Simulation summary

| crystal | symmetry | theory | remark | result | measured |
|---|---|---|---|---|---|
| CdHgC4N4SeS3 | P1, no. 1 | r²SCAN | - | static dielectric constant ε_0 6.5 | - |
| intermetallic W2IrRu | Cmmm, no. 65 | r²SCAN | doubtful | mean Fermi speed 5.700 10⁵ m/s | - |
| gallium hafnium oxide Ga2Hf2O7 | C2/m, no. 12 | evGW@r2SCAN | - | calculated minimum vertical band gap 5.046 eV | - |
| intermetallic TaVPt2Al2 | P-4m2, no. 115 | r2SCAN+SOC | - | mixing enthalpy with respect to F-43m TaPtAl and F-43m VPtAl 14.54 meV/atom | - |
| luzonite (Cu3AsS4) | - | r2SCAN+SOC | doubtful: it includes the strain energy of another functional's geometry | E_form -0.31 eV/atom | Cu3AsS4 (enargite, Pmn21): formation enthalpy = -179 kJ/mol (298.15 K) |
| intermetallic CoPt | Pmma, no. 51 | OFR2 | not the ground state | net magnetization 0.00 μB/atom | CoPt (P4/mmm): net moment = 1.2 μB/atom |
| TaAu2 | I4/mmm | optB88-vdW | - | calculated energy band gap 0.00 eV | - |
| gallium scandium indium nitride GaSc2In3N6 | P3m1, no. 156 | r²SCAN | - | lowest ω_opt(Γ) (< 0 if imaginary) 65.84 1/cm; κ_l,avg (300 K) 4.324 W/m-K; in-plane (⊥ c) lattice thermal conductivity at room temperature 4.836 W/m-K; directionally averaged lattice thermal conductivity at room temperature without isotope scattering 4.329 W/m-K | - |
| potassium gallium sulfide KGaS3 | Cmc21, no. 36 | r²SCAN | - | directionally averaged hole effective mass (harmonic mean) 1.059 mₑ | - |
| BaSr3SiGe3 | Pmm2, no. 25 | HSE06 | - | N(E) within ~0.2 eV of E_F 0.245 states/eV per atom | - |
| SrAg2SiS3Se | P1, no. 1 | GGA-PBEsol | without LO-TO splitting | highest-frequency Γ mode without LO–TO splitting 506 1/cm | - |
| Ba2Zn2SiAl | P-6m2, no. 187 | HSEsol | - | N(E) within ~0.2 eV of E_F 0.436 states/eV per atom | - |